Within SOGGA11, ordered Mg$_{0.25}$Cd$_{0.25}$Hg$_{0.5}$S (space group Pm) is found to have a static dielectric constant of 12.5.
PtNaPS$_4$ (space group I4/mcm) was studied in r²SCAN+D3(BJ)-ATM, where its static dielectric constant equals 7.4.
tetragonal YOF (space group P4/nmm) (+4.5% shear strain between [110] and [001]) was studied in DFT-r2SCAN, where its static dielectric constant equals 13.6.
Within DFT-PBEsol, ordered Cd$_{0.25}$Mg$_{0.75}$Se$_{0.5}$S$_{0.25}$Te$_{0.25}$ (space group Cm) is found to have a static dielectric constant of 8.2.
ZrAl$_4$SiO$_{10}$ (space group Amm2) was studied in r²SCAN+D3(BJ), where its static dielectric constant equals 19.9.
When unstrained GaP (zincblende, F-43m) is measured, the static permittivity is 11.1 (300 K). 2H-GaP (-0.75% biaxial strain in the (10-10) plane) was studied in DFT-r2SCAN, where its static dielectric constant equals 11.0.
Within DFT-r2SCAN, Hf$_2$BiNaO$_6$ (space group R3) is found to have a static dielectric constant of 30.8.
When unstrained MgGeO3 (Pbca) is measured, the static permittivity is 6.8 (polycrystal, microwave dielectric measurement). Within DFT-PBEsol, post-perovskite MgGeO3 (space group Cmcm) (-1% biaxial strain in the (010) plane) is found to have a static dielectric constant of 18.4.
Within DFT-r2SCAN, NbCuO$_3$ (space group C2/m) (+1.5% biaxial strain in the (100) plane) (remark: doubtful) is found to have a static dielectric constant of 17.9.
Within DFT-r2SCAN, Ca$_3$Sr$_3$GeO$_8$ (space group C2/m) is found to have a static dielectric constant of 15.8.
double perovskite BiLuBa$_2$O$_6$ was studied in DFT-r2SCAN, where its static dielectric constant equals 30.0.
Within DFT-PBEsol, ordered LiBa$_{0.5}$Ca$_{0.5}$Sb$_{0.25}$As$_{0.75}$ (space group Cm) (remark: doubtful: it relaxed to a cell whose proportions differ from the given one's by over 8%) is found to have a static dielectric constant of 26.4.
CsMgAuS2 (space group Cmme) was studied in DFT-PBEsol, where its static dielectric constant equals 10.8.
In experiments on unstrained InYO3 (hexagonal, P63cm), the static permittivity is 10 (298 K, impedance analysis). orthorhombic perovskite InYO$_3$ (+2.25% shear strain between [001] and [010]) was studied in DFT-r2SCAN, where its static dielectric constant equals 37.3.
Within DFT-PBEsol, ordered LiMg$_{0.75}$Zn$_{0.25}$As (space group P-43m) (remark: doubtful) is found to have a static dielectric constant of 14.2.
Mg4SiGeO8 (space group I-4) was studied in DFT-PBEsol, where its static dielectric constant equals 10.5.